First-principles data

akermanite MgCa2Si2O7 by HSE06 => E_f -3.08 eV atom⁻¹; vs measured: formation enthalpy = -3866 kJ/mol, or -3.339 eV/atom (molten-borate solution calorimetry)
W-Cu-Al compound W2CuAl5 (P4/mmm), (101) slab by r2SCAN => work function 4.59 eV